C12H12CdCl2N2O2 (P-1): calculated and measured properties

Volume. Calculations give 9.57 Å³/atom with r2SCAN+rVV10. In the lab it is 10.04 Å³/atom (297 K, diffraction).